DFT results

| formula | symmetry | case | theory | V/N [Å³/atom] | observed |
|---|---|---|---|---|---|
| C5H10N2NiO8 | P-1 | - | DFT (LDA) | 8.5 | volume 9.37 Å³/atom (200 K, diffraction) |
| tetragonal HfScMg | I4mm, tetragonal | - | DFT (LDA) | 21.3 | - |
| Ga3AlSbAs3 | P3m1 | - | PET-OMat-S (machine-learned potential) | 25.2 | - |
| rhombohedral AuK2Cs3Sb2 | R-3m, rhombohedral | - | PET-OMat-S (machine-learned potential) | 42.7 | - |
| trigonal Al5Ni4Cu | P3m1, trigonal | at 2 GPa | CHGNet 0.3.0 (machine-learned potential) | 12.8 | - |
| Na2MnSnO4 | P2/m | spins ferromagnetic | DFT (r2SCAN) | 11.8 | - |
| tetragonal Mn2PtSc3 | P4/mmm, tetragonal | - | DFT (r2SCAN) | 18.7 | - |
| monoclinic CoTeCl | P2_1/m, monoclinic | - | r2SCAN+rVV10 | 21.5 | - |
| rhombohedral PtSnHfSe6 | R3, rhombohedral | at 3 GPa | HSE06+D3 | 22.8 | - |
| triclinic Zn2As2O7 (zinc pyroarsenate) | P-1, triclinic | - | DFT (r2SCAN) | 12.0 | Zn2As2O7 (C2/c): volume 12.13 Å³/atom (240 K, diffraction) |
| Ti3Ru2In3 | P-62m | - | DFT-PBEsol | 17.2 | - |
| CoNi4Ag3 | P4mm | - | DFT-PBEsol | 12.8 | - |